DFT results

DFT-PBEsol predicts that the (11-20) surface of Nb4AuSiC2 (P-6m2) (4.8 Å film) has a density of states within about 0.2 eV of the Fermi level of 0.556 states/eV per atom.
DFT (LDA) predicts that KNaCd₂BiSb (No. 8) has a density of states within about 0.4 eV of the Fermi level of 0.124 states/eV per atom.
DFT-PBEsol predicts that the (11-20) surface of CaHSBr (P63mc) (8.7 Å film) has a calculated band gap of 4.09 eV.
HISS predicts that the (001) surface of FeZn2 (Cmcm) (8.4 Å film) has a calculated band gap of 0.00 eV.
r2SCAN+D3(BJ)-ATM+SOC predicts that HfNbPd (No. 129) has a density of states within about 0.2 eV of the Fermi level of 0.726 states/eV per atom.
DFT-PBEsol predicts that Ir₂CoNi (No. 119) has an elastic constant C13 of 238.3 GPa, an elastic constant C33 of 535.0 GPa, an elastic constant C44 of 219.7 GPa, a Poisson's ratio (Hill average) of 0.274, a longitudinal speed of sound in a polycrystal of 5.707 km/s and a transverse speed of sound in a polycrystal of 3.185 km/s.
mBEEF predicts that zinc at the copper position (ZnCu) in Sc₃Cu₃SiGe₂ (No. 157) (1 in every 9 substituted) (remark: doubtful: it includes the strain energy of another functional's geometry) has a substitution energy of 0.30 eV.
DFT-PBEsol gives HfGeO₄ (No. 14) a volume of 10.8 Å³ per atom. Measurements on HfGeO4 (I41/a) find a volume of 10.34 Å³/atom (diffraction).
LDA+SOC gives the (001) facet of UWC₂ (No. 62) (slab thickness = 11.0 Å) a density of states within about 0.2 eV of the Fermi level of 1.349 states/eV per atom.
hybrid DFT (HSE06) gives the (100) facet of Mn₂FeCo (No. 139) (slab thickness = 3.4 Å) a net magnetic moment of 3.28 μB per atom.
hybrid DFT (HSE06) gives neutral titanium on the zirconium site (TiZr) (site 3 of 3) in Zr₅TiN₆ (No. 12) (36-atom host supercell, chemical potentials taken from the elemental phases) (remark: doubtful: it includes the strain energy of another functional's geometry) a formation energy of 0.47 eV.
MACE-MPA-0 (machine-learned potential) predicts that Na₃TeH (No. 221) has a bulk modulus of 28 GPa.